Computed values

orthorhombic InAl5As6 in C222, #21
functional: DD-RSH-CAM
theoretical smallest direct gap: 2.199 eV

Al4CO4 in Cmc21
functional: HSE
volume: 12.4 Å³ per atom
lab value: volume = 12.46 Å³/atom (diffraction)

B3N2As in P3m1, on the lattice of B3N2P
functional: r²SCAN
mean distance to the nearest neighbour: 1.601 Å
mean distance from the As site to its 4 nearest neighbours: 1.894 Å

AlIn2Ga2As5 in Cm
functional: HSE
mean electron mass: 0.06 electron masses

trigonal Sc2C in P-3m1, #164, (0001) in-plane biaxial strain of +1%
functional: PET-OMat-S (machine-learned potential)
remark: without LO-TO splitting
top optical phonon: 437 cm⁻¹

monoclinic ordered PbS0.2Te0.8 in C2/m, #12
functional: optB88-vdW
energy of formation: -0.55 eV per atom

InAl2P2As in P3m1
functional: r²SCAN
volume: 22.9 Å³ per atom

trigonal BaInBi in P3m1, #156
functional: LDA
theoretical band gap: 0.36 eV

tetragonal Be4CdTe5 in I-4m2, #119, ε_[001] = -0.8%, uniaxial
functional: GFN1-xTB (tight binding)
volume: 23.6 Å³ per atom

cubic RhBiSe in P2_13, #198
functional: GGA-PBEsol
volume: 20.6 Å³ per atom

monoclinic TaV2CN2 in Cm, #8, cell parameters taken from TaNb2CN2
functional: GGA-PBEsol
electron-phonon coupling constant λ: 0.550
electrons' mean free path at 300 K: 1.846 nm

cubic CsRb2P in Fm-3m, #225
functional: SG4
bulk modulus: 15 GPa

cubic HgTe in F-43m, #216
functional: GGA-PBEsol
mean lattice thermal conductivity at 300 K: 2.275 W/(m K)
mean lattice thermal conductivity at 300 K with a single isotope of each element: 2.285 W/(m K)
lab value: thermal conductivity = 2 W/(m K) (298 K, undoped)

orthorhombic CsAuZnTe2 in Cmme, #67
functional: r²SCAN
volume: 35.1 Å³ per atom

MgZnSSe in Pmm2, +1% biaxial strain in the (001) plane
functional: CHGNet 0.3.0 (machine-learned potential)
volume: 23.5 Å³ per atom

Ag3TlBi2O6 in C2/m
functional: r²SCAN
mean electron mass: 0.75 electron masses